HfZrO4(010) surface (space group Pc), 10.5 Å slab
functional: DFT (r2SCAN)
electron affinity: 2.96 eV

CdO, (110) film, about 14 Å thick, with Mg for the outermost Cd
functional: SCAN
electron affinity: 4.66 eV

Sn5Ge11 (space group Pmm2), Sb substitutional on Sn (site 1 of 3), on 1 of 10 sublattice sites
functional: DFT-PBE
remark: doubtful: it includes the strain energy of another functional's geometry
substitution energy: 0.28 eV

TaNbBi2 (space group Imm2), (010) surface, 3.9 Å film
functional: DFT-PBE
surface energy: 0.82 J/m2

zinc-blende MgSe(110) surface (space group F-43m), 4.2 Å slab
functional: GLLB-SC
calculated smallest direct gap: 6.064 eV
lab value: bulk MgSe (zincblende, F-43m): band gap = 4.0 eV

Ca2ZrHfO6 (space group R3m)
functional: MACE-MPA-0 (machine-learned potential)
highest zone-centre vibration of the computed cell: 816.1 cm⁻¹

Ag(001) surface (space group Fm-3m), 12.0 Å slab
functional: DFT (r2SCAN)
remark: doubtful: it includes the strain energy of another functional's geometry
surface energy: 0.95 J/m2
lab value: Ag (Fm-3m): mean surface energy = 1.14 J/m²

SnSeS (space group P2/m)
functional: rVV10
volume: 25.3 Å³/atom

GeSiCSn (space group P3m1)
functional: PET-OMAD-S (machine-learned potential)
energy of formation: 0.36 eV/atom

Ga3AsBi2 (space group Imm2)
functional: DFT-PBEsol
remark: doubtful
density of states within about 0.2 eV of the Fermi level: 0.061 states/eV per atom

M-type LuTaO4(010) surface (space group C2/c), 16.3 Å slab
functional: SevenNet-l3i5 (machine-learned potential)
surface energy: 1.29 J/m2

Si3N4, (0001)-oriented slab, ≈7 Å thick, N → P substitution at the outermost N sites
functional: DFT-PBEsol
electron affinity: 4.37 eV

YScSi2O7 (space group C2), neutral vacant Si site, 33-atom supercell
functional: DFT-PBEsol
remark: doubtful: the run may have ended in a false, metastable or unconverged electronic or spin state
net spin moment of the cell: 4 μB
largest spin moment on one atom: 1.130 μB

WMo (space group Imma), (001) surface, 18.0 Å film
functional: DFT (LDA)
density of states within about 0.2 eV of the Fermi level: 0.656 states/eV per atom

Sn2SSe(11-20) surface (space group R-3m), 6.2 Å slab
functional: PET-OMAD-S (machine-learned potential)
surface energy: 0.58 J/m2

rhombohedral Sb(10-11) surface (space group R-3m), 14.4 Å slab
functional: DFT-PBE
density of states within about 0.2 eV of the Fermi level: 0.173 states/eV per atom

Sb4SeTe5 (space group Cm)
functional: PET-OMat-S (machine-learned potential)
volume: 34.4 Å³/atom

Al2CS (space group R3m), neutral vacant Al site (3-fold site), 28-atom supercell
functional: DFT-PBEsol
mean outward shift of the defect site's first shell of neighbours: 0.318 Å
largest shift of a host atom: 0.318 Å

Ta2O5 (space group Cmmm)
functional: DFT-PBE
remark: doubtful: it includes the strain energy of another functional's geometry
energy of formation: -2.79 eV/atom
lab value: Ta2O5 (β, orthorhombic): formation enthalpy = -2047.3 kJ/mol, or -3.0313 eV/atom

LiSc2Pt (space group Fm-3m), (110) surface, 4.6 Å film
functional: PET-OMAD-S (machine-learned potential)
surface energy: 1.18 J/m2

Al6PSb2As3 (space group Pm)
functional: PET-OMat-S (machine-learned potential)
volume: 25.2 Å³/atom

TiO2(B) (space group C2/m)
functional: HSE03
calculated band gap: 4.05 eV
lab value: band gap = 3.0 eV (TiO2 (B), n-type)

cubic CsO4Cl(110) surface (space group F-43m), 8.6 Å slab
functional: PBE+D3(BJ)
remark: doubtful: the cell's symmetry or starting geometry may have kept it from a lower structure
electron affinity: 1.66 eV

Al5PAs4 (space group Cm), neutral vacant Al site (site 3 of 5), 30-atom supercell
functional: DFT-PBE
mean outward shift of the defect site's first shell of neighbours: -0.171 Å
largest shift of a host atom: 0.178 Å

MgCaO2 (space group R-3m), (10-10) surface, 4.6 Å film
functional: rigid-ion Morse (force field)
surface energy: 1.53 J/m2

CoFe, (110)-oriented slab, ≈12 Å thick, Fe → Mn substitution at the outermost Fe sites
functional: DFT-PBE
mean distance to the nearest neighbour: 2.420 Å
height between the outermost atoms: 10.22 Å
distance from a replaced site to the nearest atom of the rest of the film: 2.472 Å

Y3Th (space group Pm-3m)
functional: DFT (LDA)
remark: doubtful: it includes the strain energy of another functional's geometry
energy of mixing from Th and Y in the Fm-3m structure: 24.25 meV/atom

TlGaSSe, neutral Tl antisite on the Ga site in a sheet, 36-atom supercell
functional: HSE06@PBE
electron affinity: 4.73 eV

ZnSnTe2 (space group P4/mmm)
functional: DFT-PBEsol
remark: doubtful
density of states within about 0.4 eV of the Fermi level: 0.291 states/eV per atom

SnHfO3 (space group R-3), 2D form, 2 layers thick
functional: rev-vdW-DF2
cleavage energy: 0.19 J/m2

marcasite FeS2 (space group Pnnm), neutral H interstitial, 48-atom cell
functional: r2SCAN+rVV10
calculated widest gap near the Fermi level: 1.330 eV
calculated gap between filled and empty levels: 0.000 eV

α-GeS, 2D form, 2 layers thick
functional: GLLB-SC
calculated smallest direct gap: 2.562 eV
lab value: bulk GeS (Pnma): smallest direct gap = 1.59 eV (single crystal, 295 K, photoreflectance)